Computed values

crystal; symmetry; measured; theory; remark; result
Heusler ScPt2Sn; -; -; r²SCAN, from the optical spectrum; -; plasma frequency ωp of the free electrons 5.91 eV
ThCr2Si2-type BaRu2As2; I4/mmm; -; DFT (PBEsol); -; "phonon contribution to the resistivity at T = 300 K along the best-conducting axis 24.74 μΩ cm; resistivity anisotropy ρ_max/ρ_min 1.20; phonon-limited electrical resistivity at 77 K from the Ziman formula 4.53 μΩ cm; phonon-limited TCR at 300 K 0.36 % per K; electron mean free time in the Drude model at 300 K 20.5 fs; PBEsol plasma energy 3.02 eV"
Ta2WOs; Fm-3m; -; phonons alone in PBEsol, at 300 K, with spin-orbit coupling; -; "electron-phonon resistivity at 300 K (SOC included) 11.27 μΩ cm; electron λ_mfp (300 K, with SOC) 25.4 nm"
Rb2CuScBr6; Fm-3m; -; hybrid DFT (HSE06); -; calculated minimum vertical gap between the valence and conduction bands 3.60 eV
Zr6OsIn2; P-62m; -; DFT (r2SCAN); -; "density 8.06 g/cm³; E_hull (compound itself excluded from the hull) 36 meV/atom; E_coh 5.58 eV/atom; electronic DOS g(EF) 1.07 per eV per atom"
β-MoB; Cmcm; density = 8.4 g/cm³ (β); DFT (r2SCAN); -; "density 8.60 g/cm³; E_hull (compound itself excluded from the hull) 11 meV/atom; E_coh 6.41 eV/atom; electronic DOS g(EF) 0.44 per eV per atom"
Li3B5O9; P2_1; -; hybrid DFT (HSE06); -; calculated minimum vertical gap between the valence and conduction bands 10.17 eV
Hg3SiO2F6; P-3m1; -; GW (G0W0 from r²SCAN); -; calculated band gap 4.00 eV
K3AlO3; C2/m; -; DFT (r2SCAN); -; cell volume per atom 17.2 Å^3/atom
CrSI; Pmmn; -; r²SCAN+rVV10; -; "highest hole effective mass in any crystal direction 3.49 mₑ; VB1–VB2 splitting at the VBM 0.34 eV; minimum energy separation to the next conduction band for states near the CBM 0.00 eV; minimum VB1–VB2 splitting over states near the VBM 0.03 eV"
TaO(PO4); Imm2; TaO(PO4) (P21/c): volume = 14.08 Å³/atom (diffraction); DFT (r2SCAN); -; cell volume per atom 11.8 Å^3/atom
NaBO2; Cmc2_1; -; r²SCAN+rVV10; without LO-TO splitting; highest-frequency Γ mode without LO–TO splitting 1469 1/cm
MgSbAs; I2_12_12_1; -; r²SCAN+rVV10; -; formation energy from the elements -0.33 eV/atom
Zr6RuSb2; I4/mmm; -; DFT (r2SCAN); -; cell volume per atom 22.8 Å^3/atom
AgWSbO6; Ima2; -; DFT (r2SCAN); -; magnetic moment 0.00 μ_B/atom
NaInS2; R-3m; -; HSE06+D3; -; magnetic moment 0.00 μ_B/atom